First-principles data

With r2SCAN+rVV10, we obtain for ordered Mg<sub>0.5</sub>Zn<sub>0.5</sub>Se (P-4m2) a volume of 24.2 A^3/atom.
With r2SCAN meta-GGA, we obtain for Co<sub>3</sub>Ni (Pm-3m) a volume of 10.7 A^3/atom.
With r2SCAN meta-GGA, we obtain for BaSrHfZrO<sub>6</sub> (F-43m) a volume of 14.4 A^3/atom.
With r2SCAN meta-GGA, we obtain for Lu<sub>4</sub>IrCd (F-43m) a volume of 24.3 A^3/atom.
Calculations on Ag<sub>2</sub>HgGeTeS<sub>3</sub> (Cm) with HSE06 hybrid DFT yield a volume of 25.3 A^3/atom.
With r2SCAN+rVV10, we obtain for Ga<sub>4</sub>SnSb<sub>2</sub>Se (I-42m) a volume of 27.5 A^3/atom.
Calculations on CaV<sub>2</sub>O<sub>6</sub> (calcium metavanadate) (C2/m) with r2SCAN meta-GGA yield a volume of 12.3 A^3/atom.
Calculations on NaTaN<sub>2</sub> (I-42d) with r2SCAN meta-GGA yield a volume of 15.6 A^3/atom.
With r2SCAN meta-GGA, we obtain for SrV2O6 (Pnma) a volume of 12.5 A^3/atom. In experiments on it, the volume is 12.49 Å³/atom (diffraction).
With r2SCAN meta-GGA, we obtain for NiPd3Si4 (P21/m) a volume of 14.1 A^3/atom.
With r2SCAN meta-GGA, we obtain for Hf<sub>6</sub>ON<sub>2</sub> (P-31m) a volume of 15.2 A^3/atom.
Calculations on 2H-CuScO2 (P63/mmc) with HSEsol yield a volume of 12.4 A^3/atom. In the lab, it shows a volume of 12.78 Å³/atom (200 K, diffraction).
With r2SCAN+rVV10, we obtain for ZnIn<sub>4</sub>P<sub>4</sub>S (R3m) a volume of 24.4 A^3/atom.
Calculations on Li<sub>2</sub>CdI<sub>4</sub> (I-42m) with r2SCAN+rVV10 yield a volume of 35.7 A^3/atom.
With r2SCANh, we obtain for wolframite-type nickel(II) tungstate a volume of 10.6 A^3/atom. When it is measured, the volume is 10.65 Å³/atom (diffraction).
Calculations on VGe<sub>2</sub> (vanadium digermanide) (P6<sub>2</sub>22) with r2SCAN meta-GGA yield a volume of 14.4 A^3/atom.
Calculations on SrMg2O3 (Cmc21) (no spin) with r2SCAN meta-GGA yield a volume of 14.2 A^3/atom.
Calculations on wurtzite boron monophosphide with r2SCAN+rVV10 yield a volume of 11.6 A^3/atom. When BP (F-43m) is measured, the volume is 11.68 Å³/atom (diffraction).
Calculations on CuPt-ordered InSb<sub>0.5</sub>As<sub>0.5</sub> with r2SCAN+rVV10 yield a volume of 31.4 A^3/atom.
Calculations on AgMgGaSe<sub>3</sub> (Cm) with HSE06 hybrid DFT yield a volume of 25.6 A^3/atom.
With r2SCAN+D4, we obtain for GeTeS (P21/c) a volume of 30.3 A^3/atom.
Calculations on Nd5Ir2O12 (C2/m) with r2SCAN meta-GGA yield a volume of 14.7 A^3/atom.
With r2SCAN meta-GGA, we obtain for SrBi<sub>3</sub>O<sub>6</sub> (R-3) a volume of 16.4 A^3/atom.
Calculations on BaLaCuTe3 (Pnma) with r2SCAN meta-GGA yield a volume of 34.0 A^3/atom. In the lab, BaLaCuTe3 (Pnma) shows a volume of 32.60 Å³/atom (diffraction).